BaPbF6 (R-3), +2.25% shear strain between [1-100] and [0001] by HSE12s -> calculated band gap 5.76 eV
Al4N2PSb (Pm), +1.5% uniaxial strain along [001] by r2SCAN meta-GGA -> N(E) within ~0.2 eV of E_F 0.108 states/eV per atom, energy difference ΔE with respect to the unstrained lattice 1.458 meV/atom, stress along the uniaxial loading direction (positive for tension) 1.938 GPa
ZrNi6Si4 (P-6m2) by r2SCAN meta-GGA -> N(E) within ~0.4 eV of E_F 0.479 states/eV per atom
YFe2SiP (I4mm) by vdW-DF2 -> ΔH_f -0.69 eV atom⁻¹
Hf2S2SeTe (P3m1) by r2SCAN+rVV10 -> V/N 25.0 Å3/atom
Zr5Zn (P4/mmm) by r2SCAN+SOC -> ΔH_f -0.07 eV atom⁻¹
TaSi (P2_13) by PET-OMAD-S (machine-learned potential) -> Hill shear modulus 89.31 GPa, Young's modulus E in the Hill approximation 231.2 GPa, second-order elastic constant C11 356.1 GPa, second-order elastic constant C12 103.1 GPa, second-order elastic constant C44 70.55 GPa, ν_H 0.294
Ga2AlInN2As2 (Pm) by HSE06 hybrid DFT -> calculated band gap 0.00 eV
Cd5STe4 (I-4) by r2SCAN+rVV10 -> ΔH_f -0.57 eV atom⁻¹
Si2Ge3C (Imm2), at 20 GPa by DFT-LDA -> V/N 14.9 Å3/atom
Y2ZrO5 (Cmc2_1), keeping the Bi2ZrO5 lattice by optB86b-vdW -> calculated band gap 3.36 eV
chalcopyrite ZnSnAs2 (I-42d), -0.8% uniaxial strain along [001] by PBEsol+U (remark: doubtful: the gap is so narrow that the bands may be crossed or inverted) -> calculated minimum vertical band gap 0.092 eV [observed: unstrained ZnSnAs2 (I-42d): band gap = 0.7 eV (polycrystal, thermal gap from Arrhenius slope of high-temperature conductivity)]